Simulation summary

## tetragonal Ba$_2$ZrHfO$_6$ (No. 123)
PW91 results
computed smallest direct gap: 3.465 eV

## rock-salt PbSe
GW (G0W0@LDA) results
computed smallest direct gap: 0.600 eV
experimental value: smallest direct gap 0.29 eV (rocksalt, 300 K)

## cubic BaSrTi$_2$O$_6$ (No. 225), uniaxial strain ε = -1% along [110]
PBE results
computed smallest direct gap: 1.769 eV
experimental value: BaSrTi2O6 (alloy, Pm-3m): smallest direct gap 3.96 eV (film, optical transmittance)

## rutile HfO$_2$, (001) in-plane biaxial strain of +1.6%
GW (G0W0@PBE) results
computed smallest direct gap: 5.645 eV
experimental value: unstrained HfO2 (phase not stated): smallest direct gap 5.9 eV

## Ga4P3As (I-42m)
PBEsol results
computed smallest direct gap: 1.390 eV

## tetragonal NaCuS (No. 129)
PBEsol results
computed smallest direct gap: 0.353 eV

## WMoS$_4$, 2D sheet, uniaxial strain ε$_{xx}$ = +1.6%, x ∥ shortest lattice vector
HSE06@PBE results
computed smallest direct gap: 2.320 eV

## orthorhombic ScSr$_2$TaO$_6$ (No. 25)
HSE06 results
computed smallest direct gap: 2.884 eV